optB86b-vdW gives SnSiO4 (C2) (at 4 GPa) an electron band mass of 0.53 mₑ.
DFT (PBEsol) gives cubic perovskite rubidium manganese trifluoride (remark: not the ground state) a net spin moment of 1.00 Bohr magnetons per atom.
DFT (PBE) predicts that CaPdF6 (R-3) has a calculated Eg of 2.02 eV.
DFT (PBE) predicts that Mn2Au3Ni3 (P-4m2) has an enthalpy of formation of -0.07 eV per atom.
MACE-MPA-0 (machine-learned potential) predicts that ZnCa4O5 (No. 87) has a mean atomic volume of 13.3 Å^3/atom.
r2SCAN+D3(BJ) gives Hf2SSe2Te (No. 156) (+1.12% shear deformation between [11-20] and [0001]) (remark: doubtful) a mean density of states in a window of roughly ±0.2 eV centred on EF of 0.118 states/eV per atom.
PET-OMAD-S (machine-learned potential) gives Zn2PbGeO6 (R3) (remark: without LO-TO splitting) a highest-frequency Γ mode without LO–TO splitting of 634 cm⁻¹.
PBE+D3(BJ) predicts that WVS3Se (P3m1) (+0.8% biaxial strain in the (0001) plane) has a lattice parameter a of 3.203 Å, a cell length c of 12.07 Å, a ρ_calc of 6.350 g cm⁻³, an average nearest-neighbor distance ⟨dNN⟩ of 2.399 Å, a d_min(W–first shell) of 2.416 Å and a maximum distance from W to its first-shell neighbors of 2.418 Å.
SevenNet-l3i5 (machine-learned potential) gives AlV2Y2Sb (No. 38) (remark: not the ground state) a K0 of 79 GPa.
r2SCAN meta-GGA predicts that tetrabromosilane (SiBr4) (No. 14) (under 0.5 GPa pressure) has an electron band mass of 0.67 mₑ.
SevenNet-0 (machine-learned potential) predicts that SnAuMgAg (No. 216) (under 4.5 GPa pressure) has a mean atomic volume of 18.9 Å^3/atom.
MEAM (force field) predicts that NiCo2Fe3 (No. 123) has a c44 of 140.0 GPa and a Hill-averaged Poisson ratio of 0.353.
r2SCAN meta-GGA predicts that CoAl3 (R-3m) has a net spin moment of 0.22 Bohr magnetons per atom.
DFT (PBE) gives bcc iron a K0 of 185 GPa. In experiments on Fe (Im-3m), the bulk modulus is 160 GPa (approximate).
HSE06 hybrid DFT gives BAl3N4 (P3m1) a calculated Eg of 5.52 eV.
DFT (PBE) gives Ti5C2N3 (I4/mmm) (-3% uniaxial strain along [001]) a lattice parameter a of 3.044 Å, a cell length c of 20.78 Å, a ρ_calc of 5.267 g cm⁻³, an average nearest-neighbor distance ⟨dNN⟩ of 2.071 Å, a d_min(C–first shell) of 2.063 Å and a maximum distance from C to its first-shell neighbors of 2.152 Å.
MACE-MPA-0 (machine-learned potential) gives AuNi3 (Pm-3m) a lowest q = 0 optical phonon frequency ν_opt (minus sign if imaginary) of 121.8 cm⁻¹.
DFT (PBEsol) predicts that Li2AuBi (F-43m) has a ρ_calc of 9.255 g cm⁻³, an average nearest-neighbor distance ⟨dNN⟩ of 2.903 Å, a lattice parameter a of 6.704 Å and an average distance from the Bi site to its 8 nearest neighbors of 2.903 Å. When Li2AuBi (F-43m) is measured, a = 6.65 Å (diffraction).
DFT (PBE) predicts that Mn2LiGe3 (No. 141) has an enthalpy of formation of -0.03 eV per atom.
PET-OMAD-S (machine-learned potential) gives KSb2 (No. 227) an enthalpy of formation of -0.31 eV per atom.
MACE-MPA-0+D3(BJ) (machine-learned potential) predicts that CuSbPBr (No. 156) has a mean atomic volume of 21.1 Å^3/atom.
PET-OMat-S (machine-learned potential) gives AlRuMnTa (No. 216) ((001)-plane biaxial strain: -1.5%) an E(ε) − E(0) of 6.202 meV per atom and a half-trace of the in-plane stress tensor (compression negative) of -4.649 GPa.
SevenNet-l3i5+D3(BJ) (machine-learned potential) gives gadolinium oxybromide (GdOBr) (No. 129) ((001) plane strained biaxially by -3%, remaining dimensions unchanged) an E(ε) − E(0) of 19.69 meV per atom and a half-trace of the in-plane stress tensor (compression negative) of -5.550 GPa.
HSE06 hybrid DFT predicts that BiSbSe2Te (No. 160) (remark: doubtful: the step to a band edge, which was taken from another method's bands, may not hold here) has a calculated Eg of 0.15 eV. Experiment gives BiSbSe2Te (phase not stated) a band gap of 0.3 eV (single crystal, approximate, bulk gap of topological insulator).